Simulation summary

r2SCAN run on Al3NbO4(PO4)2 (space group P-1) finished: formation energy = -2.89 eV per atom
r2SCAN run on InAl4 (space group P-3) finished: volume = 18.2 Å³ per atom
r2SCAN run on Ba2ScSbO6 (space group Fm-3m) finished: calculated least direct gap = 4.24 eV [experiment: band gap 4.2 eV (powder, diffuse reflectance)]
r2SCAN run on Ta14InGa3SnC10 (space group P3m1) finished: net magnetic moment = 0.00 μB per atom
HSE06 run on PbCl2-type BaF2 finished: calculated least direct gap = 9.11 eV, calculated band gap with spin-orbit coupling = 9.07 eV [experiment: BaF2 (Fm-3m): band gap 10.59 eV; BaF2 (fluorite, Fm-3m): smallest direct gap 11.0 eV (single crystal, Γ15-Γ1 interband transition, above exciton peak, reflection spectra)]
HSE06 run on α-SnS (space group Pnma) finished: calculated band gap = 1.18 eV [experiment: band gap 1.08 eV (orthorhombic)]
DD-RSH-CAM with spin-orbit coupling run on CuMgBeAlS4 (space group Pc) finished: calculated excess of the least direct gap over the band gap by DD-RSH-CAM = 0.00 eV
PBEsol run on Sm4RhSn4 (10-1) (space group C2/m) finished: surface energy = 1.01 J/m²
r2SCAN run on W7Mn5Zn2Si22 (space group P4/mmm) finished: density = 8.35 g/cm³, energy above competing phases = 73 meV/atom, cohesive energy = 5.14 eV/atom, states at Fermi level = 0.12 per eV per atom
r2SCAN run on GdGa18B5N24 (132) (space group P1) (remark: may be polar) finished: surface energy = 1.55 J/m²
r2SCAN run on V32N3 (20-3) (space group P2/m) finished: work function = 3.81 eV
r2SCAN+rVV10 run on (CO2)2(SO3) (space group P2_1) finished: density = 2.00 g/cm³, energy above competing phases = 30 meV/atom, cohesive energy = 5.11 eV/atom
r2SCAN run on PaTi30C31 (space group R-3) finished: net magnetic moment = 0.00 μB per atom
r2SCAN+U+rVV10 run on LiVF6 (space group R3) finished: volume = 12.2 Å³ per atom
r2SCAN run on GeSi5N8 (space group Cc) finished: net magnetic moment = 0.00 μB per atom
r2SCAN run on CsTb3Cu8Ge8 (space group P4/mmm) finished: bulk modulus = 66 GPa